{"compound": "lutetium monotelluride (LuTe)", "space_group": "#187", "method": "MACE-MPA-0 (machine-learned potential)", "volume [Å³ per atom]": 27.7, "expt.": "LuTe (Fm-3m): volume = 26.48 Å³/atom (diffraction)"}
{"compound": "GaPd₆Mg", "space_group": "#123", "method": "r2SCAN+D3(BJ)-ATM", "volume [Å³ per atom]": 14.8}
{"compound": "ordered Pt₂Al₂.₅In₀.₅", "space_group": "#8", "method": "r²SCAN", "volume [Å³ per atom]": 16.6}
{"compound": "NiIr₂", "space_group": "#63", "method": "MACE-MPA-0 (machine-learned potential)", "volume [Å³ per atom]": 13.5}